Q: What does WC give for Sn4GeSeTe4 (R3m)?
A: The calculated E_g is 0.36 eV.

Q: What does PW91 give for a thin (0001)-oriented layer of Co (about 12 Å thick, with Pd for the outermost Co)?
A: The calculated E_g is 0.00 eV.

When bulk PbF2 (phase not stated) is measured, the band gap is 5.8 eV (300 K).
Q: What does DFT-PBEsol give for a PbF2(001) slab (P41212) (8.0 Å film)?
A: The calculated E_g is 4.46 eV.

When SiO2 (P3221) is measured, the band gap is 9.0 eV (quartz, approximate).
Q: What does GLLB-SC give for α-quartz SiO2 (P3221)?
A: The calculated E_g is 9.79 eV.

Q: What does DFT-r2SCAN give for the (110) surface of Ti2SiGe (P2/m) (9.1 Å film)?
A: The calculated E_g is 0.00 eV.

Task: estimate the r2SCAN+rVV10 result for WMoSe3Te (Pmn21).
Answer: calculated E_g 0.79 eV

Q: What does optB88-vdW give for a free-standing 2D crystal of SiSSe (P3m1) (3 layers)?
A: The calculated E_g is 0.23 eV.

Task: estimate the PBE0 result for KNaAg4S3 (Cm).
Answer: calculated E_g 1.40 eV

Task: estimate the DFT-PBE result for a free-standing 2D crystal of HfNbS4.
Answer: calculated E_g 0.00 eV

In experiments on WMoS2Se2 (alloy, P63/mmc), the optical gap is 1.74 eV (nanostructure, UV-Vis absorbance).
Task: estimate the HSE06@PBE result for WMoS2Se2 (Cm).
Answer: calculated E_g 1.33 eV

Measurements on bulk Al2O3 (α, R-3c) find a band gap of 8.8 eV (300 K).
Q: What does HSE06@PBE give for an Al2O3(11-20) slab (R3m) (7.6 Å film)?
A: The calculated E_g is 4.97 eV.

Task: estimate the DFT-r2SCAN result for an Al2PAs(11-20) slab (R3m) (3.9 Å film).
Answer: calculated E_g 2.43 eV